Calculated properties

According to mBJ, In4AlP5 (space group Imm2) has a calculated smallest direct gap of 1.870 eV. In the lab, Al0.2In0.8P (P63mc) shows a band gap of 1.8 eV (nanostructure, 300 K, broad cathodoluminescence peak assigned to the shell).